HSE06 gives Y₂Sc₂Sn₂N (I4/mmm, no. 139) a density of states within about 0.2 eV of the Fermi energy of 0.746 states/eV per atom.

PBEsol gives Hf₂CSn MAX phase (under +4.5% shear between [11̄00] and [0001]) a density of states within about 0.2 eV of the Fermi energy of 0.380 states/eV per atom, a total energy per atom referenced to zero strain of 11.31 meV/atom and a shear stress of 4.638 GPa.

MACE-MPA-0 (machine-learned potential) predicts that TiGaAl (P4/nmm, no. 129) has a lowest zone-centre optic mode frequency (negative when imaginary) of 87.54 cm^-1.

r2SCAN predicts that tetragonal zirconium dioxide (ε_biax = -2% in the (100) plane) has a volume per atom of 11.0 A^3/atom. As measured, unstrained ZrO2 (P42/nmc) has a volume of 11.16 Å³/atom (diffraction).

LDA gives Cs2KInBr2Cl2 (P2/m) a formation energy per atom of -1.73 eV atom⁻¹.

vdW-DF-cx+SOC gives TiMoS₃Se (Cm, no. 8) a density of states within about 0.2 eV of the Fermi energy of 0.580 states/eV per atom.

r2SCAN predicts that Ta₃Al₅ (Cmmm, no. 65) has an electron-phonon interaction constant lambda of 0.391 and an electronic mean free path ℓ at 300 K of 8.486 nm.

GLLB-SC predicts that ZrSn2S4Se2 (Cm) has a calculated band gap Eg of 1.11 eV.

optB86b-vdW predicts that Al5As4Sb (R3m) has a conduction-band effective mass of 0.33 m_0.

vdW-DF-cx predicts that ordered MgPb₂S₁.₅Se₁.₅ (Cm, no. 8) (remark: doubtful: it includes the strain energy of another functional's geometry) has a formation energy per atom of -0.84 eV atom⁻¹.

HSE06 gives Ni₃Ga₂Zn (P3̄m1, no. 164) a calculated band gap Eg of 0.00 eV.

PBEsol predicts that K₂AuBr₄ (P4/mmm, no. 123) (remark: doubtful: a missing or small moment may come from starting with too little spin, or none) has a density of states within about 0.4 eV of the Fermi energy of 0.286 states/eV per atom.

PBEsol predicts that Si₃CO₈ (C2, no. 5) has a hole effective mass mh* harmonically averaged over directions of 2.195 m_0, a shear modulus (VRH average) of 49.24 GPa, an E_Hill of 97.70 GPa, a Γ-point frequency of the computational cell's topmost phonon branch of 1175 cm^-1, an energy relative to the composition-weighted average of SiO₂ and CO₂ in their P41212 forms of 35.10 meV/atom and a Hill-averaged Poisson ratio of -0.008.

WC gives hcp Mg (P63/mmc) (-2.4% uniaxial strain along [11-20]) a density of states within about 0.2 eV of the Fermi energy of 0.402 states/eV per atom, a ⟨vF⟩ of 9.306 10⁵ m/s, a direction-averaged Drude plasma frequency of 7.785 eV, a direction-averaged resistivity scaling figure of merit (ρ0λ) of 9.503 10⁻¹⁶ Ω m², a total energy per atom referenced to zero strain of 2.204 meV/atom and an applied uniaxial stress (σ > 0 for tension) of -1.393 GPa.

r2SCAN gives ordered Hf₀.₅Ti₁.₅N (Imma, no. 74) a formation energy per atom of -1.41 eV atom⁻¹.

r2SCAN gives SrPbTeO₆ (P312, no. 149) (under +4.5% shear between [0001] and [112̄0]) a total energy per atom referenced to zero strain of 3.477 meV/atom and a shear stress of 1.577 GPa.

SevenNet-l3i5 (machine-learned potential) gives CrSi2-type niobium digermanide a volume per atom of 16.5 A^3/atom.

PET-OMat-S (machine-learned potential) gives L12 NbRh₃ (ε_biax = -1.5% in the (110) plane) a lowest zone-centre optic mode frequency (negative when imaginary) of 142.8 cm^-1.

PBEsol predicts that Ba₂SrCl₆ (P6̄2m, no. 189) (under +1.5% shear between [11̄00] and [0001]) (remark: without LO-TO splitting) has a highest Γ-point phonon frequency of 228 cm^-1.

HSE06 predicts that LiBa₄B₃N₆ (Im3̄m, no. 229) has a volume per atom of 17.2 A^3/atom.

PET-OMat-S (machine-learned potential) predicts that germania (I4₁/amd, no. 141) has a lowest zone-centre optic mode frequency (negative when imaginary) of 183.0 cm^-1.

r2SCAN gives KBaV2O6 (Fm-3m) (on the lattice of KBaTa2O6) a mean distance to the closest neighbouring atom of 2.189 Å and a mean V-site bond distance (CN = 6) of 2.021 Å.

r2SCAN gives SrZrP2O8 (P-3m1) a lowest zone-centre optic mode frequency (negative when imaginary) of -41.02 cm^-1.

HSE06 gives Ba2BiI (R-3m) a calculated band gap Eg of 1.48 eV.